{"formula": "TiSn5O12", "sg": "Pc", "xc": "HSE06", "formation energy from the elements [eV/atom]": -1.92}
{"formula": "Mo2N", "sg": "I41/amd", "measured": "formation enthalpy -69.61 kJ/mol (powder, 298 K, combustion calorimetry)", "xc": "r2SCAN", "formation energy from the elements [eV/atom]": -0.31}
{"formula": "(SF3)(BF4)", "sg": "P213", "measured": "(SF3)(BF4) (phase not stated): formation enthalpy -2025 kJ/mol (298 K)", "xc": "rev-vdW-DF2", "formation energy from the elements [eV/atom]": -2.24}
{"formula": "MgCu2", "sg": "P63/mmc", "measured": "MgCu2 (C15, Fd-3m): formation enthalpy -35 kJ/mol", "xc": "r2SCAN", "formation energy from the elements [eV/atom]": -0.12}
{"formula": "wurtzite-derived Mg2SbN3", "xc": "r2SCAN", "formation energy from the elements [eV/atom]": -0.53}
{"formula": "PtSi3P4", "sg": "I-42m", "xc": "r2SCAN", "formation energy from the elements [eV/atom]": -0.27}
{"formula": "NaPtGa2Al4", "sg": "P4/mmm", "xc": "r2SCAN", "formation energy from the elements [eV/atom]": -0.47}
{"formula": "BaGe2Te5", "sg": "R32", "xc": "r2SCAN+rVV10", "formation energy from the elements [eV/atom]": -0.52}
{"formula": "Pb2AlTaO6", "sg": "Fm-3m", "xc": "r2SCAN", "formation energy from the elements [eV/atom]": -2.43}
{"formula": "PtSnO4", "sg": "I4/m", "xc": "r2SCAN", "formation energy from the elements [eV/atom]": -1.17}
{"formula": "Li2CoMnV2(BO3)4", "sg": "P2", "xc": "r2SCAN", "formation energy from the elements [eV/atom]": -2.39}
{"formula": "Cr2AlGe3", "sg": "C2", "xc": "r2SCAN", "formation energy from the elements [eV/atom]": 0.07}